Computed values

Calculations on HgZn2SeTe2 (space group I-4m2) with Stillinger-Weber (force field) (remark: without LO-TO splitting) yield a highest phonon wavenumber at q = 0 (without LO–TO splitting) of 304 cm-1.
Calculations on Ir2N (space group Fm-3m) with MACE-MPA-0 (machine-learned potential) (remark: without LO-TO splitting) yield a highest phonon wavenumber at q = 0 (without LO–TO splitting) of 165 cm-1.
Experimentally, CdS (F-43m) has a highest zone-centre phonon of 246 cm⁻¹ (film, 4.1 nm, 100 K, in situ resonant Raman). Calculations on zinc-blende CdS (space group F-43m) (at 2 GPa) with GGA-PBE (remark: without LO-TO splitting) yield a highest phonon wavenumber at q = 0 (without LO–TO splitting) of 230 cm-1.
With GGA-PBE, we obtain for GaScN2 (space group R3m) a calculated min. direct gap of 2.410 eV.
With GGA-PBEsol, we obtain for RhNaK2F6 (space group Fm-3m) a Poisson's ratio (Voigt–Reuss–Hill average) of 0.284, a longitudinal sound velocity v_l (polycrystalline) of 4.706 km s⁻¹, a shear sound speed (polycrystalline) of 2.584 km s⁻¹ and an elastic Debye temperature θ_D of 351.5 K.
With r²SCAN, we obtain for Al3NiCoRu (space group P4mm) an E_f of -0.66 eV atom⁻¹.
Measurements on TiSi2 (face-centred orthorhombic, Fddd) at ambient pressure find a band gap of 0 eV (a metal, no gap). With GGA-PBEsol, we obtain for C54 titanium disilicide (space group Fddd) (6 GPa) a calculated bandgap energy of 0.00 eV.
Calculations on MgPb2S3 (space group P-3m1) with LDA yield a bulk modulus B of 70 GPa.
Calculations on SiGe (space group Pmma) (-1.5% (001) biaxial strain) with GGA-PBEsol (remark: doubtful: the gap is so narrow that the bands may be crossed or inverted) yield a calculated min. direct gap of 0.516 eV.
With Stillinger-Weber (force field), we obtain for Zn2CdSeTe2 (space group I-4m2) a volume per atom of 28.1 Å³/atom.
With LDA, we obtain for α-bismuth (2 GPa) (remark: doubtful) a near-Fermi-level density of states (DOS, window half-width ≈ 0.2 eV) of 0.049 states/eV per atom.
With LDA, we obtain for AlMoN2 (space group P3m1) a calculated bandgap energy of 0.00 eV.